Simulation summary

Q: What does optB88-vdW give for L12 ZnPt3 (Pm-3m) (remark: doubtful)?
A: The DOS near EF (about ±0.2 eV) is 0.988 states/eV per atom and the average Fermi velocity is 3.787 10⁵ m/s.

Q: What does WC give for InCu2Ti (Fm-3m, #225) (with the lattice vectors of TiCu2Al)?
A: The DOS near EF (about ±0.2 eV) is 0.425 states/eV per atom and the average Fermi velocity is 4.906 10⁵ m/s.

Q: What does DFT-PBEsol give for Re (Fm-3m)?
A: The DOS near EF (about ±0.2 eV) is 0.837 states/eV per atom and the average Fermi velocity is 7.450 10⁵ m/s.

Task: estimate the DFT-PBE result for Ir3Pt (P-6m2).
Answer: DOS near EF (about ±0.2 eV) 1.430 states/eV per atom and average Fermi velocity 4.027 10⁵ m/s

Experimentally, unstrained Li (Im-3m) has a plasma energy of 6.4 eV (Drude fit to optical data) and a plasma energy of 6.4 eV (by fitting optical data).
Task: estimate the optB88-vdW result for Li (Im-3m) (-1.5% biaxial strain in the (001) plane).
Answer: DOS near EF (about ±0.2 eV) 0.484 states/eV per atom, average Fermi velocity 8.295 10⁵ m/s, polarization-averaged intraband plasma energy 6.731 eV, bare in-plane plasma frequency ωp,ab 6.744 eV, free-carrier plasma energy in the c direction 6.707 eV and ⟨ρλ⟩ (orientational average) 9.344 10⁻¹⁶ Ω m²

Q: What does optB88-vdW give for AlB2-type ScB2 (P6/mmm, #191) ((10-10) biaxial strain, ε = +0.8%)?
A: The DOS near EF (about ±0.2 eV) is 0.308 states/eV per atom and the average Fermi velocity is 5.820 10⁵ m/s.

Task: estimate the DFT-r2SCAN result for AgMgSb (F-43m, #216).
Answer: DOS near EF (about ±0.2 eV) 0.125 states/eV per atom

Task: estimate the DFT (LDA) result for A15 SnNb3 (Pm-3n, #223).
Answer: DOS near EF (about ±0.2 eV) 1.495 states/eV per atom